Computed values

r2SCAN meta-GGA gives TiSi [P4/mmm] (same cell size and shape as TiAl) a mean distance to the nearest neighbour of 2.810 Å and a mean distance from the Si site to its 12 nearest neighbours of 2.832 Å.

DFT (PBEsol) predicts that K2NaLaF6 [P4/mcc] has a formation energy of -3.2 eV per atom.

DFT (PBEsol) predicts that CoPd4Zn [P4/mmm] (at 6 GPa) has a change in volume of -2.851 %.

r2SCAN+D3(BJ)-ATM predicts that C2Cl4N3P [Cmcm] (at 2 GPa) has a volume of 17 Å³ per atom.

HSE06 hybrid DFT predicts that Cs3SO4F [I4/mcm] has a volume of 22 Å³ per atom.

DFT-LDA predicts that C5H5ClIAs [P21/m] has a hole mass (harmonic mean over directions) of 2.703 m_e.

r2SCAN meta-GGA predicts that ordered Sn0.5Ge0.5O2 [Cmmm] (-2.4% isotropic strain within the (100) plane) has a volume of 10 Å³ per atom.

DFT (PBEsol) gives ordered Sr0.25Ca0.75Cu [P3m1] a lowest optical phonon at the zone centre (negative if imaginary) of 25.63 cm⁻¹.

EAM (force field) gives MgAu5Ag2 [I4/mmm] (-0.75% isotropic strain within the (100) plane) an energy relative to the unstrained cell of 0.426 meV/atom and a mean in-plane stress, positive in tension of -0.559 GPa.

HSE06 hybrid DFT gives B2 SrS (at a pressure of 1.5 GPa) a volume of 24 Å³ per atom. Experimentally, SrS (Fm-3m) at ambient pressure has a volume of 27.27 Å³/atom (diffraction).

DFT (PBEsol) gives Li2CrBr4 [C2/m] a calculated band gap of 0.3 eV.

DFT (PBEsol) predicts that PbB2HfO6 [R-3] has a volume of 12 Å³ per atom.